{"compound": "CeCu2Si2", "space_group": "I4/mmm", "system": "(100) slab, 8.1 Å thick layer", "method": "hybrid DFT (HSE06)", "remark": "doubtful: the average over energy may be far from the value at the Fermi level itself, and can even change the other way", "density of states within about 0.2 eV of the Fermi energy [states/eV per atom]": 0.572}
{"compound": "magnesium cyanamide", "space_group": "R-3m", "method": "hybrid DFT (HSE06)", "length of lattice vector a [Å]": 3.275, "lattice constant c [Å]": 14.09, "D_calc [g cm⁻³]": 2.448, "mean NN distance [Å]": 1.465, "mean bond length at the Mg site for 6-fold coordination [Å]": 2.203, "experimental value": "a = 3.273, c = 14.128 Å (powder X-ray diffraction)"}
{"compound": "stannite Cu2ZnGeTe4", "system": "substitutional Ti on the Zn site (Ti_Zn), 1/4 substitution", "method": "PBEsol+DMFT", "long-time d-shell moment in the paramagnet (maximum over sites) [μ_B]": 1.364, "highest instantaneous on-site magnetic moment of the d electrons [μ_B]": 1.985}
{"compound": "Rb4IrO4", "space_group": "I4/m", "method": "r2SCAN+rVV10", "remark": "not the ground state", "largest atomic spin magnetic moment [μ_B]": 1.368}
{"compound": "Nb2Pd4InGa", "space_group": "Pmmm", "method": "PET-MAD-S 1.6 (machine-learned potential)", "mean atomic volume [Å³ per atom]": 16}
{"compound": "Y3ScAl4O12", "space_group": "Pm", "method": "rMS-RPBEl", "remark": "doubtful: it includes the strain energy of another functional's geometry", "formation energy from the elements [eV per atom]": -3.2}
{"compound": "SrPd4Bi2", "system": "thin film exposing the (001) face, ~11 Å thick, indexed on the ordered crystal's axes", "method": "DFT (PBEsol)", "density of states within about 0.2 eV of the Fermi energy [states/eV per atom]": 0.657}
{"compound": "Pt5Ni6", "space_group": "P1", "method": "DFT (PBEsol)", "density of states within about 0.4 eV of the Fermi energy [states/eV per atom]": 1.480, "DOS spin polarization near EF [%]": -42.46, "largest atomic spin magnetic moment [μ_B]": 0.752}
{"compound": "La2NiGa6", "space_group": "Fm-3m", "system": "(111) slab, 20.4 Å thick layer", "method": "DFT (PBEsol)", "calculated bandgap energy [eV]": 0.0}
{"compound": "Fe2Co3Pt3Ni4", "space_group": "P-1", "method": "hybrid DFT (HSE06)", "density of states within about 0.4 eV of the Fermi energy [states/eV per atom]": 0.337, "DOS spin polarization near EF [%]": -32.86, "largest atomic spin magnetic moment [μ_B]": 3.451}
{"compound": "2H beta-CuCNS", "system": "substitutional Be on the Cu site (Be_Cu), 1/8 substitution", "method": "DFT (PBEsol)", "remark": "doubtful", "total magnetic moment per cell [μ_B]": 0.228, "largest atomic spin magnetic moment [μ_B]": 0.018}
{"compound": "tantala", "space_group": "Cmmm", "system": "substitutional Pd on the Ta site (Pd_Ta), dopant: Pd, 25%", "method": "hybrid DFT (HSE06)", "calculated largest energy gap near the Fermi level [eV]": 1.029, "calculated ε(lowest unoccupied) − ε(highest occupied) [eV]": 0.462, "total magnetic moment per cell [μ_B]": 1, "largest atomic spin magnetic moment [μ_B]": 0.320, "experimental value": "undoped Ta2O5 (phase not stated): band gap = 3.9 eV"}